β-InSe in P6₃/mmc | revPBE+D3(BJ) | calculated bandgap 0.43 eV [measured: band gap = 1.34 eV (as the energy of the lowest free exciton, at 17 K, by optical absorption, on a single crystal)]
AsSbSe₃, ultrathin sheet | HSE06@PBE | calculated bandgap 1.01 eV
ordered Ba₀.₅Ca₀.₅HfO₃ in I-42m | r²SCAN+rVV10 | calculated bandgap 4.68 eV
InGa3As3Sb in Pmm2 | PW91 | calculated bandgap 0.00 eV
SbInSe2Te in R3m | r2SCAN meta-GGA | calculated bandgap 0.24 eV
ordered Mg₀.₅Zn₀.₅O in P-4m2 | HSE06@PBE | calculated bandgap 3.60 eV [measured: Mg0.5Zn0.5O (alloy, P63mc): band gap = 4.5 eV (film)]
intermetallic Ag₂CuSn in Pmm2, [001] axis strained uniaxially by +1% | TPSS | calculated bandgap 0.00 eV
SnPtS4, sheet | r2SCAN meta-GGA | calculated bandgap 1.48 eV
yttrium indium nitride (Y₃In₅N₈) in Cmm2, +2.4% biaxial strain in (001), no Poisson relaxation | DFT (PBE) | calculated bandgap 0.88 eV
hafnium niobium carbide (HfNb₅C₅) in Cm | DFT (PBE) | calculated bandgap 0.00 eV
half-Heusler SnPtTi | GW (G0W0@PBE) | calculated bandgap 1.01 eV
ordered Hf₀.₇₅Zr₀.₂₅O₂ in Amm2, +3.38% [010]/[100] shear strain | HSE06@PBE | calculated bandgap 6.24 eV
indium gallium aluminum arsenide (In₂Ga₃AlAs₆) in P3m1 | PBE0 | calculated bandgap 1.47 eV
cubic LaAlO3 in Pm-3m, on the lattice of YAlO3 | DFT (PBE) | calculated bandgap 3.63 eV [measured: unstrained LaAlO3 (amorphous): band gap = 5.6 eV]
AlBN₂ in Cm, +1% biaxial strain in (001), no Poisson relaxation | HSE06@PBE | calculated bandgap 3.73 eV
ordered InP₀.₅As₀.₅ in P-4m2, [001] axis strained uniaxially by +4.5% | HSE06 hybrid DFT | calculated bandgap 0.71 eV
MgZn4Se5 in R3m | PBE+D3 | calculated bandgap 1.54 eV
copper nickel selenide (Cu₂NiSe₃) in P-6m2, at a pressure of 1.5 GPa | DFT (PBEsol) | calculated bandgap 0.00 eV
ordered Mg₀.₇₅Zn₀.₂₅O in Cmmm, +2.4% biaxial strain in (001), no Poisson relaxation | DFT (PBE) | calculated bandgap 2.80 eV
paraelectric NbLiO₃ | DFT (PBEsol) | calculated bandgap 2.55 eV [measured: NbLiO3 (trigonal, R3c): band gap = 4.0 eV]
MgSiV2O8 in Amm2 | r2SCAN meta-GGA | calculated bandgap 1.13 eV
GeSi₂O₆ in C222, [001] axis strained uniaxially by +3% | HSE06@PBE | calculated bandgap 6.45 eV
barium titanium sulfide (BaTiS₃) in Amm2 | HSE06 hybrid DFT (remark: doubtful: the step to a band edge, which was taken from another method's bands, may not hold here) | calculated bandgap 0.51 eV [measured: BaTiS3 (quasi-1D hexagonal, P63cm): band gap = 0.35 eV (polarised infrared transmission)]
intermetallic AgInSn in P3m1 | DFT (PBE) | calculated bandgap 0.00 eV
ordered Cd₀.₂₅Zn₀.₇₅O in Cm, [100] axis strained uniaxially by +1% | HSE06@PBE | calculated bandgap 1.86 eV [measured: Cd0.25Zn0.75O (alloy, P63mc): band gap = 2.46 eV (film, near-band-edge luminescence)]
SnZrS₂Se₂, ultrathin sheet | r2SCAN meta-GGA | calculated bandgap 0.00 eV
alpha-quartz SiO₂ in P3₁21 | HSE06@PBE | calculated bandgap 7.67 eV [measured: band gap = 9.0 eV (quartz, approximate)]
tantalum selenide (Ta₂Se₅) in Cmmm, at a pressure of 1 GPa | LAK | calculated bandgap 0.00 eV
ordered SrZr₀.₅Hf₀.₅O₃ in Amm2, input geometry with Cm symmetry | r2SCAN meta-GGA | calculated bandgap 4.20 eV
ordered Cd₀.₅Hg₀.₅Se₀.₅Te₀.₅ in Pmm2, +1.8% [001]/[010] shear strain | HSE06 hybrid DFT (remark: doubtful: the step to a band edge, which was taken from another method's bands, may not hold here) | calculated bandgap 0.20 eV
titanium niobium molybdenum nitride (TiNb₂MoN₄) in P-3m1, -1.5% isotropic strain within the (0001) plane | DFT (PBE) | calculated bandgap 0.00 eV
rubidium gallium copper arsenide (RbGaCuAs₂) in P-4m2, at a pressure of 6 GPa | DFT-LDA | calculated bandgap 0.00 eV